Calculated properties

compound & symmetry & case & method & remark & result & measured \\
\hline
B$_{6}$N$_{5}$P & No. 8 & - & r²SCAN & - & unit-cell parameter a 9.990 Å; b 2.656 Å; lattice parameter c 6.420 Å; ρ 3.367 g/cm^3; mean NN distance 1.598 Å; conventional-cell β 106.2 ° & - \\
Al$_{3}$NiGd & No. 107 & - & PBEsol & - & net magnetization 1.43 μB per atom & - \\
NaLiO & No. 129 & -1.6% (001) biaxial strain & WC & - & strain energy per atom 2.041 meV/atom; average of the two in-plane principal stresses (tension taken as positive) -1.974 GPa & - \\
double perovskite MoCoBa$_{2}$O$_{6}$ & - & +2% biaxial (001) strain at constant perpendicular cell length & PBEsol & - & N(E) within ~0.2 eV of E$_{F}$ 0.445 states/eV per atom; spin polarization near the Fermi level -99.99 %; maximum site-projected spin moment 2.561 Bohr magnetons; strain energy per atom 8.783 meV/atom; average of the two in-plane principal stresses (tension taken as positive) 5.664 GPa & unstrained MoCoBa2O6 (Fm-3m): ordered moment = 2 μB (for Co, 4 K, neutron diffraction) \\
Fe$_{6}$TiSi$_{6}$ & No. 191 & - & r²SCAN & - & N(E) within ~0.4 eV of E$_{F}$ 0.522 states/eV per atom; spin polarization near the Fermi level -5.66 %; maximum site-projected spin moment 2.133 Bohr magnetons & - \\
AlGaMn$_{2}$ & No. 47 & AFM, alternating (100) planes & LDA & - & net magnetization 0.00 μB per atom & - \\
TaNbN2 & P-6m2 & -2.4% biaxial strain in the (0001) plane & PBEsol & - & N(E) within ~0.2 eV of E$_{F}$ 0.066 states/eV per atom; strain energy per atom 33.13 meV/atom; average of the two in-plane principal stresses (tension taken as positive) -21.12 GPa & - \\
AlN (aluminium nitride) & No. 187 & relaxed from the WC structure type & LDA & doubtful: it includes the strain energy of another functional's geometry & structural energy difference relative to the P-6m2 form 276.4 meV/atom & - \\